DFT results

Formula & Space group & System & Method & Remark & Result & experimental value \\
\hline
rhombohedral BaIrGa$_{2}$ & No. 166 & - & r²SCAN & - & lattice constant a 4.301 Å; length of lattice vector c 17.76 Å; mass density 8.211 g/cc; mean nearest-neighbour distance 2.772 Å & - \\
B20 CoSi & P213 & +3% uniaxial strain along [111] & r²SCAN & - & lattice constant a 4.405 Å; mass density 6.770 g/cc; mean nearest-neighbour distance 2.296 Å; min. Co–1NN distance 2.287 Å; longest Co–neighbour distance in the first coordination sphere 2.770 Å; average lateral strain -0.776 % & unstrained CoSi (B20 (FeSi type), P213): a = 4.438 Å; unstrained CoSi (cubic, P213): density 6.6 g/cm³ \\
NbPd2Al & P4/mmm & - & r²SCAN & - & lattice constant a 2.863 Å; length of lattice vector c 7.360 Å; mass density 9.159 g/cc; mean nearest-neighbour distance 2.654 Å; min. Al–1NN distance 2.585 Å; longest Al–neighbour distance in the first coordination sphere 2.863 Å & - \\
triclinic AuIn & No. 2 & - & GGA-PBEsol & - & lattice constant a 3.745 Å; length of lattice vector b 4.905 Å; length of lattice vector c 5.360 Å; mass density 12.26 g/cc; mean nearest-neighbour distance 2.774 Å & - \\
trigonal RaP$_{2}$O$_{6}$ & No. 162 & - & r²SCAN & - & lattice constant a 4.577 Å; length of lattice vector c 6.054 Å; mass density 5.806 g/cc; mean nearest-neighbour distance 1.825 Å & - \\
monoclinic SnTeS$_{4}$ & No. 10 & - & r²SCAN+D3(BJ) & - & lattice constant a 5.935 Å; length of lattice vector b 3.721 Å; length of lattice vector c 6.471 Å; mass density 4.353 g/cc; mean nearest-neighbour distance 2.595 Å; conventional unit-cell parameter β 90.06 degrees & - \\
tetragonal PdAuZn & No. 107 & +0.75% equibiaxial strain in (001) & r²SCAN & - & lattice constant a 2.967 Å; length of lattice vector c 10.35 Å; mass density 13.44 g/cc; mean nearest-neighbour distance 2.623 Å; min. Pd–1NN distance 2.583 Å; longest Pd–neighbour distance in the first coordination sphere 2.967 Å & - \\
tetragonal ZnIn$_{2}$SnP$_{4}$ & No. 121 & - & HSE & - & lattice constant a 5.785 Å; length of lattice vector c 11.59 Å; mass density 4.605 g/cc; mean nearest-neighbour distance 2.462 Å; In–neighbour distance averaged over the 4 closest atoms 2.545 Å & - \\
CsRb3K2As2 & P3m1 & -2% uniaxial strain along [0001] & r²SCAN & - & lattice constant a 5.923 Å; length of lattice vector c 10.83 Å; mass density 3.115 g/cc; mean nearest-neighbour distance 3.501 Å; min. As–1NN distance 3.420 Å; longest As–neighbour distance in the first coordination sphere 3.887 Å & - \\
rhombohedral CaLaTi$_{2}$O$_{6}$ & No. 155 & - & r²SCAN & - & lattice constant a 5.518 Å; length of lattice vector c 13.37 Å; mass density 5.238 g/cc; mean nearest-neighbour distance 2.062 Å & - \\
BeZnGeSiAs4 & I-4 & - & r²SCAN & - & lattice constant a 5.495 Å; length of lattice vector c 10.94 Å; mass density 4.772 g/cc; mean nearest-neighbour distance 2.330 Å & - \\
tetragonal HfGeSe$_{4}$ & No. 88 & - & r²SCAN & - & lattice constant a 6.266 Å; length of lattice vector c 13.95 Å; mass density 6.874 g/cc; mean nearest-neighbour distance 2.479 Å; min. Hf–1NN distance 2.705 Å; longest Hf–neighbour distance in the first coordination sphere 2.897 Å & - \\
C5H3ClN2O2 & P1 & - & r²SCAN+D3(BJ) & doubtful & lattice constant a 3.710 Å & a = 3.76, b = 5.864, c = 7.019 Å (single crystal, 100 K, single-crystal X-ray diffraction, on the paper's own axes) \\
Y3NiZn2Al3 & P-62m & - & r²SCAN & - & lattice constant a 6.986 Å; length of lattice vector c 4.153 Å; mass density 5.082 g/cc; mean nearest-neighbour distance 2.717 Å & - \\
Y3Co2Zn & P4/mmm & - & r²SCAN & - & lattice constant a 3.425 Å; length of lattice vector c 10.57 Å; mass density 6.026 g/cc; mean nearest-neighbour distance 2.949 Å & - \\
rhombohedral Hf$_{2}$Cr$_{3}$Mn & No. 166 & +2.4% [11$\bar{2}$0] uniaxial strain & r²SCAN & - & lattice constant a 4.961 Å; length of lattice vector c 12.07 Å; mass density 10.83 g/cc; mean nearest-neighbour distance 2.607 Å; min. Mn–1NN distance 2.469 Å; longest Mn–neighbour distance in the first coordination sphere 2.480 Å & - \\